Simulation summary

According to PET-OMat-S (machine-learned potential), Heusler Fe2MnSi has a mean atomic volume of 10.9 Å^3/atom. As measured, Fe2MnSi (Fm-3m) has a volume of 10.92 Å³/atom (diffraction).
According to PBEsol, Al_Ge in GeSi7 (R3, #146) (1 of 4 replaced) has a ΔE_sub of 0.30 eV.
According to HSE06, AlScN2(110) surface (P4/mmm, #123) (slab thickness = 8.5 Å) has an E_vac − E_CBM of 1.61 eV.
At the r2SCAN level, a 2D form of BiScSb2Se6 (remark: doubtful) shows an E_vac − E_CBM of 4.97 eV.
At the r2SCAN level, the (11-20) surface of Ca2N (R-3m) (5.3 Å film) shows a DOS near E_F (about ±0.2 eV) of 0.575 states/eV per atom.
At the PET-MAD-S 1.6 (machine-learned potential) level, a 2D form of Sn2HfTe3Se3 shows a ΔE_mix vs. isostructural 2D HfSn2Se6 and 2D HfSn2Te6 of -0.343 meV per atom.
At the HSE06@PBE level, H_i⁰ in wurtzite zinc selenide (36-atom supercell) (remark: doubtful) shows a theoretical widest band gap in the vicinity of the Fermi level of 1.276 eV. Experiment gives undoped ZnSe (wurtzite, P63mc) a band gap of 2.8 eV.
At the LDA level, a thin film exposing the (100) face of AlNaSi (≈8 Å thick, Al → Zn substitution at the outermost Al sites) shows a vacuum work function of 4.03 eV.
At the TPSS level, SnGe5Si2 (R3m, #160) shows a DOS near E_F (about ±0.4 eV) of 0.075 states/eV per atom.
According to r2SCAN, GaAlLu2B8(010) surface (Amm2, #38) (slab thickness = 13.8 Å) has a specific surface energy of 2.85 J m-2.
At the r2SCAN level, Ta2Zr3C5(100) surface (R-3m, #166) (slab thickness = 5.6 Å) (remark: doubtful: it includes the strain energy of another functional's geometry) shows a specific surface energy of 4.22 J m-2.
According to PBEsol, W2ZrHf2N5 (Imm2, #44) has a mean atomic volume of 10.8 Å^3/atom.